K2Sb2Te3 (space group R-3m), (0001) surface / r2SCAN+rVV10 (remark: perhaps lowered by a distortion) / E_surf 0.04 J/m2
orthorhombic perovskite lanthanum vanadium trioxide / r²SCAN / theoretical Eg (direct) 0.67 eV
Ag3PdGaO4 (space group P2/m) / r²SCAN / volumetric mass density 7.69 g/cm3 / signed distance to the hull of all other phases (positive above) 22 meV atom⁻¹ / energy of cohesion 3.79 eV atom⁻¹ / total DOS at the Fermi energy 0.04 per eV per atom
AlTi2N3 (space group R3m) / r²SCAN / mean atomic volume 9.9 Å³ per atom
Ta3SiBi2 (space group P1), no spin / r2SCAN+rVV10 / ΔEf -0.23 eV atom⁻¹
Rb4WS5 (space group P21), start: HSE06 / derived from G0W0 from HSE06 / Eg(G0W0) − Eg(HSE06) 1.06 eV
Hf3V2O8 (space group P2/c) / r²SCAN / largest local moment 2.01 μB / saturation magnetization 0.00 T / energy advantage of parallel spin alignment over the best alternative arrangement -387 meV per magnetic atom
SrLa2NiTe5 (space group Pnma) / r²SCAN / mean atomic volume 32.5 Å³ per atom
Au2SnMoS6 (space group Imm2) / r2SCAN+rVV10 / volumetric mass density 4.36 g/cm3 / signed distance to the hull of all other phases (positive above) 378 meV atom⁻¹ / energy of cohesion 3.67 eV atom⁻¹
magnesium ferrite (space group I-43d) / r²SCAN / bulk elastic modulus 80 GPa [observed: MgFe2O4 (alloy, Fd-3m): bulk modulus = 176.3 GPa (ultrasonics at 300 MPa)]
Fe7IrO12 (space group R3) / r2SCAN+U / mean atomic volume 10.3 Å³ per atom
Co5Ga6 (space group Immm), (112) surface / r²SCAN / E_vac − EF 4.45 eV
CuAl3As2Se2 (space group P-4m2) / r²SCAN / volumetric mass density 4.22 g/cm3 / signed distance to the hull of all other phases (positive above) 10 meV atom⁻¹ / energy of cohesion 3.86 eV atom⁻¹
MoPO4 (space group Imma) / r2SCAN+U / net magnetization 0.00 Bohr magnetons per atom
WSi3 (space group I4/mmm) / r²SCAN / ΔEf 0.07 eV atom⁻¹
Cs2CuNbS4 (space group Imm2) / r²SCAN / elastic shear modulus 6 GPa / modulus of elasticity 15 GPa
Cu3Si2Bi3 (space group P63/mmc) / r2SCAN+rVV10 / net magnetization 0.00 Bohr magnetons per atom
KGaSe2 (space group Cmc21), treated as non-magnetic / r²SCAN / volumetric mass density 3.03 g/cm3 / energy of cohesion 3.21 eV atom⁻¹
W3Re2B4C3 (space group P3m1) / r²SCAN / elastic shear modulus 294.2 GPa / modulus of elasticity 701 GPa
W2MoN5 (space group P3) / r²SCAN / largest local moment 1.15 μB / saturation magnetization 0.00 T / absolute value of the spin polarization at EF 0.00 %
Re2Si (space group Pnma) / the RPA on the bulk modulus (on r2SCAN's orbitals) / B_RPA 314 GPa
TcAs4 (space group P-1) / HSE / mean atomic volume 19.1 Å³ per atom
MnFeSnSe3 (space group P21/m) / r2SCAN+rVV10 / ΔEf -0.53 eV atom⁻¹
copper trifluoride (space group R-3c) / HSE / average altermagnetic spin splitting (HSE06) 0.030 eV
MnPtS4 (space group Imma) / r²SCAN / volumetric mass density 5.34 g/cm3 / signed distance to the hull of all other phases (positive above) 23 meV atom⁻¹ / energy of cohesion 4.05 eV atom⁻¹
CuInSn2SiN4 (space group P21/c) / r2SCAN+rVV10 / ΔEf -0.25 eV atom⁻¹
Sc3PdH4 (space group P4/mmm) / r²SCAN (remark: the crystal is unstable) / H2 release energy 1.96 eV per molecule
Ni2Cu3 (space group R-3m) / r²SCAN / mean atomic volume 11.0 Å³ per atom
FeSbO4 (space group Pnc2) / r2SCAN+U / bulk elastic modulus 203 GPa
2H-niobium(IV) sulfide / r2SCAN+rVV10 / mean atomic volume 19.6 Å³ per atom
Zr2CoN (space group Cmcm) / r²SCAN / mean atomic volume 14.5 Å³ per atom
GaBAs2 (space group I-42d) / r²SCAN / theoretical electronic band gap 1.12 eV